1. chalcopyrite silver indium selenide (space group I-42d), neutral Ag vacancy, 32-atom cell: r2SCAN+D3(BJ) computed maximum gap around the Fermi energy 0.646 eV, computed highest occupied to lowest unoccupied eigenvalue gap 0.000 eV [expt.: undoped AgInSe2 (I-42d): band gap = 1.2 eV (powder, optical band gap)]
2. alpha-silicon nitride (space group P31c), neutral N vacancy (site 2 of 4), 28-atom cell: r2SCAN computed maximum gap around the Fermi energy 2.587 eV, computed highest occupied to lowest unoccupied eigenvalue gap 0.000 eV [expt.: undoped Si3N4 (P31c): optical gap = 5.6 eV (powder, diffuse reflectance edge)]
3. Cd2SeTe (space group P3m1), neutral antisite Se on the Te sublattice, 36-atom cell: r2SCAN computed maximum gap around the Fermi energy 0.654 eV, computed highest occupied to lowest unoccupied eigenvalue gap 0.654 eV
4. Sb2Ge3O9, Al dopant on a Ge site in a sheet, 1 in 6: PBEsol computed maximum gap around the Fermi energy 3.736 eV, computed highest occupied to lowest unoccupied eigenvalue gap 0.229 eV
5. Hf2CoCuGe2 (space group R3m), Ni dopant on a Co site, 1 in 4: PW91 computed maximum gap around the Fermi energy 0.686 eV, computed highest occupied to lowest unoccupied eigenvalue gap 0.000 eV
6. hexagonal diamond Si (space group P63/mmc): PBE computed maximum gap around the Fermi energy 0.451 eV, computed highest occupied to lowest unoccupied eigenvalue gap 0.451 eV [expt.: band gap = 1.2 eV (4-layer polytype, optical transmission)]
7. Sn3Ge2SiN8 (space group Pm): MS2 computed maximum gap around the Fermi energy 1.091 eV, computed highest occupied to lowest unoccupied eigenvalue gap 1.091 eV
8. Be3CS (space group P3m1), neutral Be vacancy (6-fold site), under -1.2% of biaxial strain in the (0001) plane (on the ordered crystal's own axes), 35-atom cell: PBE+D3(BJ) computed maximum gap around the Fermi energy 1.483 eV, computed highest occupied to lowest unoccupied eigenvalue gap 0.000 eV
9. Mg2SnSiN4 (space group I-4), Ge substituting for Si, 1 in 4: HSE06 computed maximum gap around the Fermi energy 3.500 eV, computed highest occupied to lowest unoccupied eigenvalue gap 3.500 eV
10. InAlPAs (space group P3m1), neutral Al-on-In antisite, 36-atom cell: PBE computed maximum gap around the Fermi energy 0.920 eV, computed highest occupied to lowest unoccupied eigenvalue gap 0.920 eV
11. In3Ga2AlN6 (space group P3m1), Fe substituting for Ga (site 2 of 2), 1 in 6: PBE0 computed maximum gap around the Fermi energy 1.885 eV, computed highest occupied to lowest unoccupied eigenvalue gap 1.885 eV, total magnetic moment per cell 5 Bohr magnetons, maximum local spin moment 3.760 Bohr magnetons
12. Sc2O3 (space group R-3c), Sn substituting for Sc, 25% Sn: BLYP (remark: doubtful: the moment doesn't fit the electron count, so bands are partly filled on this k-mesh) computed maximum gap around the Fermi energy 1.957 eV, computed highest occupied to lowest unoccupied eigenvalue gap 0.000 eV [expt.: undoped Sc2O3 (Ia-3): band gap = 6.0 eV (approximate)]